Q: What does DD-r²SCANH give for a Se-for-Si substitution in Lu<sub>2</sub>Si<sub>2</sub>O<sub>7</sub> (C2/m, No. 12) (substituted fraction x = 1/6)?
A: The computed maximum bandgap in the neighbourhood of the Fermi energy is 7.021 eV and the computed occupied-unoccupied gap is 7.021 eV.
In the lab, undoped Lu2Si2O7 (C2/m) shows an optical gap of 7.15 eV (10 K, exciton peak in synchrotron VUV luminescence excitation).

Task: estimate the r²SCAN result for Cl substituting for Se (site 2 of 5) in Cd7ZnSe5Te3 (Pm) (1 in 10).
Answer: unit-cell parameter a 7.653 Å, lattice constant b 4.436 Å, lattice constant c 14.45 Å, ⟨d⟩ from the doped site to its 4 NNs 2.817 Å and change in cell volume per atom 1.146 %

Task: estimate the r²SCAN result for a Cu-for-Ni substitution in Heusler LiNi<sub>2</sub>Ge (substituted fraction x = 1/16).
Answer: substitutional energy 0.4 eV

Q: What does r²SCAN+D3(BJ)-ATM give for Rb<sub>2</sub>VF<sub>2</sub>Cl<sub>4</sub> (C2/m, No. 12)?
A: The largest local spin magnetic moment μ<sub>spin</sub> is 0.798 μB.

Task: estimate the OFR2 result for Ta<sub>2</sub>V<sub>2</sub>CrRh (Pm, No. 6).
Answer: computed electronic band gap 0.0 eV

Task: estimate the WC result for ScAsTe (Pnma) (remark: doubtful: it includes the strain energy of another functional's geometry).
Answer: formation energy per atom -1.1 eV/atom

Task: estimate the r²SCAN result for In<sub>5</sub>N<sub>3</sub>P<sub>2</sub> (Cm, No. 8).
Answer: unit-cell parameter a 6.527 Å, lattice constant b 3.769 Å and lattice constant c 15.82 Å

Task: estimate the SCAN result for ZrVN<sub>2</sub> (P4/mmm, No. 123).
Answer: density of states N(E) averaged over approximately E<sub>F</sub> ± 0.4 eV 0.398 states/eV per atom, spin polarization around the Fermi energy 53.37 %, largest local spin magnetic moment μ<sub>spin</sub> 1.949 μB and energy of mixing ΔE<sub>mix</sub> (reference states: ZrN and VN, both in space group Fm-3m) 6.651 meV per atom

Task: estimate the GW (G0W0 from r²SCAN) result for Co substituting for Mg in MgGeAs2 (I-42d) (1 in 8).
Answer: computed maximum bandgap in the neighbourhood of the Fermi energy 1.565 eV and computed occupied-unoccupied gap 1.565 eV

Task: estimate the GGA-PBEsol result for the (001) surface of VF3 (Pnma) (7.8 Å film).
Answer: E<sub>vac</sub> − E<sub>F</sub> 5.7 eV

Task: estimate the optB88-vdW result for a vanadium-for-Sn substitution in BaAu<sub>2</sub>SnS<sub>4</sub> (C222<sub>1</sub>, No. 20) (substituted fraction x = 1/4).
Answer: total spin magnetic moment of the cell 1 μB and largest local spin magnetic moment μ<sub>spin</sub> 1.048 μB

Q: What does r²SCAN give for TaV<sub>2</sub>Ga (P4/mmm, No. 123)?
A: The density of states N(E) averaged over approximately E<sub>F</sub> ± 0.4 eV is 0.794 states/eV per atom.